Calculated properties

## MnP-type MoAs
r2SCAN+rVV10 results
V/N: 16.2 Å^3/atom

## Cs₂MnBr₄ [I4/mmm]
r²SCAN results
remark: not the ground state
V/N: 37.3 Å^3/atom
experiment: Cs2MnBr4 (Pnma): volume = 38.27 Å³/atom (diffraction)

## Sc₂CrMnCSi₂ [Cm], Cm order with 100% unlike pairs
GGA-PBEsol results
V/N: 13.7 Å^3/atom

## monoclinic Cu₂SiS₃
PET-OMat-S+D3(BJ) (machine-learned potential) results
V/N: 17.1 Å^3/atom

## AlBNAs [P3m1]
r2SCAN+rVV10 results
V/N: 12.3 Å^3/atom

## Co2PdNi6 [C2/m]
r²SCAN results
V/N: 11.1 Å^3/atom

## Fe₂InO [I4₁/amd]
CHGNet 0.3.0 (machine-learned potential) results
remark: not the ground state
V/N: 17.3 Å^3/atom

## Nb₅MoSn₂ [P4̄m2], -2% biaxial strain in the (001) plane
PET-OMat-S (machine-learned potential) results
V/N: 18.0 Å^3/atom

## K₃MnCl₅ [I4/mcm]
r2SCAN+rVV10 results
V/N: 27.1 Å^3/atom

## ZrTiSe₂Te₂ [P3m1], at 1.5 GPa
rev-vdW-DF2 results
V/N: 24.8 Å^3/atom

## Y₃Ni₂MnAl₃ [P6̄2m]
GGA-PBEsol results
V/N: 18.0 Å^3/atom

## Tl₂CdTe₂ [P2₁/m]
PET-OMat-S (machine-learned potential) results
V/N: 38.0 Å^3/atom